formula, space group, system, method, remark, result, measured
NbMo3, P42/mmc, -, HSEsol+SOC, -, average DOS within approximately ±0.2 eV of the Fermi level 0.558 states/eV per atom, -
WV2S2Se4, Cm, -, r2SCAN+D3(BJ), -, average DOS within approximately ±0.2 eV of the Fermi level 0.206 states/eV per atom; near-E_F spin polarization -3.23 %; largest single-site spin moment (m_max) 1.115 μ_B, -
CaAu2GaGe, "I4mm, no. 107", -, r2SCAN+D3(BJ), -, average DOS within approximately ±0.2 eV of the Fermi level 0.367 states/eV per atom, -
B2 CoGa, Pm-3m, "+3% biaxial strain in the (111) plane, other dimensions held", N12-SX, -, average DOS within approximately ±0.2 eV of the Fermi level 0.267 states/eV per atom; average band velocity magnitude at E_F 4.585 10⁵ m/s; ΔE vs. the undeformed cell 28.06 meV/atom; mean in-plane normal stress in the tension-positive convention 12.67 GPa, -
hcp cobalt, "P63/mmc, no. 194", under uniaxial strain of +2% in the [1-100] direction, DFT-PBEsol, -, average DOS within approximately ±0.2 eV of the Fermi level 0.845 states/eV per atom; near-E_F spin polarization -61.60 %; largest single-site spin moment (m_max) 1.637 μ_B; ΔE vs. the undeformed cell 3.889 meV/atom; axial stress under uniaxial loading (tensile positive) 5.974 GPa, "unstrained Co (P63/mmc): ordered moment 1.71 μB (powder, for Co)"
Sr2Zn3Al5, "P-4m2, no. 115", -, optB88-vdW, doubtful, average DOS within approximately ±0.2 eV of the Fermi level 0.308 states/eV per atom, -
LaRuCoAs2, "I-4m2, no. 119", -, DFT (LDA), -, average DOS within approximately ±0.2 eV of the Fermi level 0.566 states/eV per atom, -
Ba2AgCu, "R3m, no. 160", under biaxial strain of -1% in the (11-20) plane, PBEsol+D3(BJ), -, average DOS within approximately ±0.2 eV of the Fermi level 0.686 states/eV per atom; average band velocity magnitude at E_F 3.645 10⁵ m/s, -